With TPSS, we obtain for Pt (I4/mmm) a theoretical VBM–CBM gap of 0.00 eV. Experiment gives Pt (Fm-3m) a band gap of 0 eV (a metal, no gap).

With PBEsol, we obtain for potassium rubidium beryllium arsenide (K₃RbBeAs₂) (R3m, rhombohedral) (remark: doubtful) a static relative permittivity of 8.6.

Calculations on the Ta-Ru compound TaRu₃ (I4/mmm, tetragonal) (using the WRu₃ cell parameters) with HSE06 yield a mean density of states in a window of roughly ±0.2 eV centred on E_F of 0.711 states/eV per atom and a Fermi velocity averaged over the Fermi surface of 6.169 10⁵ m/s.

With HSE06, we obtain for GeP₂ (Pa3̄, cubic) (P = 16 GPa) a softest optical mode frequency at q = 0 (negative if unstable) of 102.1 1/cm.

Calculations on hafnium gold boride (Hf₂AuB₂) (Cmmm, orthorhombic) with HISS yield a theoretical VBM–CBM gap of 0.00 eV.

With r2SCAN, we obtain for Br₅Cs₂ITh (I4mm, tetragonal) (under uniaxial strain of -1.6% in the [100] direction) a V/N of 41.9 Å³ per atom.

With PBEsol, we obtain for the Fe-Ni compound Fe₄Ni₅ (I4/mmm, tetragonal) a mean density of states in a window of roughly ±0.2 eV centred on E_F of 1.060 states/eV per atom, a near-E_F spin polarization of -68.08 %, a G_H of 75.32 GPa, a Hill Young's modulus E_H of 201.9 GPa, an elastic constant C11 of 320.0 GPa and an elastic constant C12 of 127.1 GPa.

With r2SCAN+rVV10, we obtain for the Cr-Ni compound CrNi₅ (Cmmm, orthorhombic) a formation enthalpy of 0.03 eV/atom.

With PBEsol, we obtain for SrZn2F6 (P-31m) (+2% uniaxial strain along [1-100]) a strain energy of 1.011 meV per atom and a longitudinal stress in uniaxial tension (+) or compression (−) of 1.156 GPa.

With rVV10, we obtain for HfSeTe (C2/m, monoclinic) ((100) in-plane biaxial strain of -1.5%) a mean density of states in a window of roughly ±0.2 eV centred on E_F of 0.151 states/eV per atom, a strain energy of 4.119 meV per atom and an average in-plane stress (tensile positive) of -1.507 GPa.

Calculations on indium sulfide (InS) (R3̄m, rhombohedral) with r2SCAN+D3(BJ) yield a V/N of 26.5 Å³ per atom. In the lab, InS (Pnnm) shows a volume of 23.29 Å³/atom (diffraction).

With PBEsol, we obtain for MgO₈P₂Sn (C2/m, monoclinic) a V/N of 11.5 Å³ per atom.

With PBEsol, we obtain for lithium thorium tin selenide (Li₂ThSnSe₄) (P2/m, monoclinic) (remark: without LO-TO splitting) a highest Γ-point phonon frequency of 242 1/cm.

Calculations on BaSr2Ga4O9 (R32) with PBEsol (remark: doubtful: the cell is unstable against strain in DFT) yield an elastic constant C11 of 207.7 GPa, an elastic constant C12 of 172.8 GPa, an elastic constant C13 of 51.39 GPa, an elastic constant C33 of 324.5 GPa and an elastic constant C44 of -646.6 GPa.

Calculations on LiTaPtCd (F-43m) with PET-OMat-S (machine-learned potential) yield a bulk elastic modulus of 147 GPa.

Calculations on gallium aluminum antimonide (Ga₂AlSb₃) (C222₁, orthorhombic) with PBEsol yield a V/N of 28.8 Å³ per atom.

Calculations on Mg₃Se₂Te₂Zn (C2, monoclinic) with LDA+U yield a m_h* (harmonic average over directions) of 0.436 m_e.

With WC, we obtain for potassium lithium indium selenide (KLiIn₂Se₄) (I4̄, tetragonal) a theoretical minimum vertical band gap of 1.385 eV.

Calculations on Al₃As₃GaP (R3m, rhombohedral) with PET-OMAD-S (machine-learned potential) yield a formation enthalpy of -0.43 eV/atom.

Calculations on cadmium mercury telluride (CdHg₄Te₅) (I4̄, tetragonal) with PBEsol yield an elastic constant C44 of 20.41 GPa, a ν_VRH of 0.350, a longitudinal sound velocity v_l (polycrystalline) of 2.843 km s⁻¹, a transverse sound velocity v_t of the polycrystalline aggregate of 1.367 km s⁻¹ and a Debye temperature Θ_D from the average sound velocity of 140.7 K.

Calculations on BaBrS (Immm, orthorhombic) with r2SCAN yield a lattice constant a of 4.516 Å, a lattice parameter b of 6.231 Å, a c-axis lattice parameter of 15.14 Å, a density of 3.886 g/cc and an avg. NN distance r_NN of 2.873 Å.

Calculations on Cu₂Rb₂SeTe (Amm2, orthorhombic) with r2SCAN+D3(BJ) yield a theoretical minimum vertical band gap of 1.702 eV.

With PBEsol, we obtain for cesium lead iodide (CsPbI₃) (I4/mcm, tetragonal) a theoretical minimum vertical band gap of 1.341 eV.

With SevenNet-0+D3(BJ) (machine-learned potential), we obtain for AsCdNTh (R3̄m, rhombohedral) (uniaxial [112̄0] strain of +1.5%, laterally clamped) (remark: without LO-TO splitting) a highest Γ-point phonon frequency of 553 1/cm.

With LDA, we obtain for TiAgCu2 (Fm-3m) a formation enthalpy of -0.02 eV/atom.

Calculations on the Sr-Y-Ir compound SrYIr₄ (F4̄3m, cubic) with rVV10 yield a mean density of states in a window of roughly ±0.2 eV centred on E_F of 0.961 states/eV per atom.

With HSE06, we obtain for lithium rhodium sulfide (LiRhS₂) (P3̄m1, trigonal) ([0001], [11̄00] shear strain component = +4.5%) a theoretical VBM–CBM gap of 1.82 eV.

With RPA@r2SCAN, we obtain for rubidium niobium sulfide (RbNbS₃) (Amm2, orthorhombic) (remark: doubtful: it includes the strain energy of another functional's geometry) a formation enthalpy of -1.21 eV/atom.

Calculations on scandium copper oxide (Sc₃CuO₆) (P1̄, triclinic) with PBEsol yield a conduction-band effective mass of 1.52 m_e.

With DSH, we obtain for potassium barium bismuth antimonide (K₂Ba₂BiSb) (P4̄m2, tetragonal) ((100) in-plane biaxial strain of -2.25%) a theoretical minimum vertical band gap of 1.913 eV.

With PBEsol, we obtain for the Sr-Ba-Ga compound Sr₂BaGa (P4mm, tetragonal) a softest optical mode frequency at q = 0 (negative if unstable) of 48.46 1/cm.

With r2SCAN, we obtain for palladium nickel germanide (PdNiGe) (P4/nmm, tetragonal) (under uniaxial strain of +1% in the [110] direction) a mean ε_trans of -0.274 %.